Computed values

With LAK, we obtain for InCu<sub>2</sub>Au (P-3m1) (remark: doubtful: it includes the strain energy of another functional's geometry) a formation enthalpy of 0.2 eV atom⁻¹.

Experimentally, Si (Fd-3m) has a band gap of 1.12 eV (adamantine, 300 K). With RPBE, we obtain for diamond cubic Si (Fd-3m) a calculated E<sub>g</sub> of 0.7 eV.

With SevenNet-l3i5 (machine-learned potential), we obtain for fcc Cu ((001) biaxial strain, ε = +1.5%) an energy difference ΔE with respect to the unstrained lattice of 1.527 meV per atom and a direction-averaged in-plane stress σ<sub>ip</sub> (positive for tension) of 1.307 GPa.

With GLLB-SC, we obtain for ordered Sc<sub>0.5</sub>Al<sub>0.5</sub>N (R-3m) a calculated minimum vertical band gap of 3.992 eV.

In experiments on TaB2 (P6/mmm), the volume is 8.90 Å³/atom (diffraction). Calculations on AlB2-type TaB2 (P6/mmm) with PBE yield an atomic volume of 9 Å3/atom.

Measurements on ZnS (F-43m) at ambient pressure find a band gap of 3.7 eV (295 K, optical transmission). With GW (G0W0 from PBEsol), we obtain for zinc-blende ZnS (F-43m) (at 5 GPa) a calculated minimum vertical band gap of 3.626 eV.

With MACE-MPA-0 (machine-learned potential), we obtain for ordered Sc<sub>0.5</sub>In<sub>0.5</sub>N (P4/nmm) a compression modulus of 165 GPa.

With PET-MAD-S 1.6 (machine-learned potential), we obtain for B<sub>2</sub>NP (P-4m2) (uniaxial strain ε = +1.5% along [001]) an atomic volume of 9 Å3/atom.

Calculations on MgBNi<sub>3</sub> (Pm-3m) with PBEsol yield an electronic density of states near the Fermi level (within about 0.2 eV) of 0.748 states/eV per atom, a Hill-averaged shear modulus G<sub>H</sub> of 52.03 GPa, a Young's modulus (Voigt–Reuss–Hill average) of 141.3 GPa, an elastic tensor component C<sub>11</sub> of 343.4 GPa, an elastic tensor component C<sub>12</sub> of 77.25 GPa and an elastic tensor component C<sub>44</sub> of 24.38 GPa.

With MS2, we obtain for O3-RhNaO<sub>2</sub> ((0001) biaxial strain, ε = -1.5%) an electron effective mass m* of 0.79 m₀.

In experiments on unstrained CdS (phase not stated), the hole mass is 0.8 m_e (weighted average). With PBEsol, we obtain for zinc-blende CdS ((001) biaxial strain, ε = +2.4%) a direction-averaged hole mass m<sub>h</sub> (harmonic mean) of 0.259 m₀ and a direction-averaged in-plane stress σ<sub>ip</sub> (positive for tension) of 1.071 GPa.

Calculations on AgK<sub>3</sub>Cl<sub>4</sub> (Pm-3m) with PBE+D4 yield a formation enthalpy of -1.7 eV atom⁻¹.

With PET-OMAD-S (machine-learned potential), we obtain for Ti<sub>4</sub>CN<sub>3</sub> (Pm-3m) a S-wave velocity of the polycrystalline material of 5.798 km/s and a Debye temperature from elastic constants of 905.9 K.

In experiments on unstrained Li3Sb (Fm-3m), the volume is 17.75 Å³/atom (diffraction). With PET-OMat-S+D3(BJ) (machine-learned potential), we obtain for Li3Sb (Fm-3m) (-1.6% uniaxial strain along [110]) an atomic volume of 16 Å3/atom.

Experiment gives unstrained BN (wurtzite, P63mc) a bulk modulus of 375 GPa. With PBEsol, we obtain for w-BN (P63mc) (-1.6% biaxial strain in the (11-20) plane) a compression modulus of 427 GPa.

With PBEsol, we obtain for AlCo<sub>2</sub>Ta (P4/mmm) an electronic density of states near the Fermi level (within about 0.2 eV) of 0.732 states/eV per atom, a mean magnitude of the group velocity on the Fermi surface of 3.596 10⁵ m/s, a Hill-averaged shear modulus G<sub>H</sub> of 100.4 GPa, a Young's modulus (Voigt–Reuss–Hill average) of 260.9 GPa, an elastic tensor component C<sub>11</sub> of 335.8 GPa and an elastic tensor component C<sub>12</sub> of 151.1 GPa.